Calculated properties

HSE03 run on (11-20)-oriented trigonal ordered InP0.5As0.5 surface in P3m1, 10.7 Å slab finished: calculated minimum direct energy gap = 1.448 eV
HSE06@PBE run on rhombohedral ordered In0.5Ga0.5S in R3m, atomically thin sheet, 1-layer (remark: doubtful) finished: E_vac − E_CBM = 4.2 eV
MACE-MPA-0 (machine-learned potential) run on tetragonal AlCuAg in I4mm finished: c44 = 63.03 GPa, Hill-averaged Poisson ratio = 0.394
GGA-PBE run on monoclinic Ge5Si in Cm, neutral point defect Si_Ge (site 3 of 5), +1.5% biaxial strain in the (11-20) plane (cubic {110}), 24-atom supercell finished: average outward displacement of the defect's nearest neighbors = -0.038 angstrom, displacement d_max of the most displaced host atom = 0.046 angstrom
rev-vdW-DF2 run on CdI2-type FeBr2 in P-3m1, atomically thin sheet, 4L finished: vacuum work function = 5.4 eV
SevenNet-l3i5 (machine-learned potential) run on monoclinic ordered Cd0.75Hg0.25Te0.25S0.75 in Cm finished: B_0 = 47 GPa
HSE03 run on rock-salt BaSe in Fm-3m, neutral Se vacancy, 32-atom cell finished: calculated widest DOS gap near the Fermi level E_F = 1.440 eV, calculated gap between the highest occupied and lowest unoccupied levels = 0.000 eV, net spin magnetisation per cell = 2 Bohr magnetons, maximum local spin moment = 0.020 Bohr magnetons [experiment: undoped BaSe (Fm-3m): band gap = 3.58 eV]
GFN1-xTB (tight binding) run on Cu4ICl3 in P-43m finished: volume = 23 Å³/atom
GGA-PBEsol run on (11-20)-oriented trigonal ZnCdCaSb2 surface in P3m1, 6.8 Å slab finished: E_vac − E_CBM = 3.6 eV
GGA-PBE run on monoclinic ordered Sc0.25In0.25Al0.5N in Pm finished: average nearest-neighbor distance around Al (CN = 4) = 1.935 angstrom
PBE+D3 run on monoclinic GaBAl4N6 in Cm finished: CBM effective mass = 0.32 mₑ
GGA-PBE run on (11-20)-oriented rhombohedral ordered Sn0.75Si0.25 surface in R3m, 4.5-Å-thick slab passivated with hydrogen finished: E_vac − E_CBM = 3.4 eV